DFT results

When tetragonal CrF7K3 (space group P4/mbm) (-1.5% uniaxial strain parallel to [100]) is calculated with SevenNet-l3i5 (machine-learned potential), the V/N is 16.6 Å³/atom.
Measurements on MoO3 (Pnma) find a volume of 12.68 Å³/atom (diffraction). We ran DFT-LDA on MoO3 (space group Pm-3m) and found that its V/N is 13.1 Å³/atom.
We ran PET-OMAD-S (machine-learned potential) on SnSi5 (space group P3m1) and found that its V/N is 22.1 Å³/atom.
When Zn2SSe (space group P-4m2) (-1.6% biaxial strain in the (001) plane) is calculated with Stillinger-Weber (force field), the V/N is 21.2 Å³/atom.
When orthorhombic NbS5Ta (space group Amm2) is calculated with DFT (PBEsol), the V/N is 23.8 Å³/atom.
When CuGaO2 (Pna21) is measured, the volume is 11.90 Å³/atom (293 K, diffraction). We ran MACE-MPA-0 (machine-learned potential) on beta-copper gallium oxide and found that its V/N is 12.4 Å³/atom.
We ran MACE-MPA-0 (machine-learned potential) on orthorhombic CoMnPd2 (space group Pmmm) and found that its V/N is 14.3 Å³/atom.
We ran rev-vdW-DF2 on trigonal NbSSeTaTe2 (space group P3m1) and found that its V/N is 23.9 Å³/atom.
We ran DFT (PBEsol) on orthorhombic Pb2ZrTiO6 (PZT 50/50) (space group Pmm2) (biaxial ε∥ = +0.5%, (010) plane) and found that its V/N is 13.7 Å³/atom.
When unstrained La (Fm-3m) is measured, the volume is 37.13 Å³/atom (diffraction). We ran DFT (PBEsol) on hexagonal close-packed lanthanum (+1.2% uniaxial strain parallel to [11-20]) and found that its V/N is 34.7 Å³/atom.
When L10 CuNi (space group P4/mmm) is calculated with DFT (PBE), the V/N is 11.3 Å³/atom.
We ran DFT (PBEsol) on tetragonal ordered GaP0.5As0.5 (space group P-4m2) (biaxial ε∥ = -0.5%, (100) plane) and found that its V/N is 21.2 Å³/atom.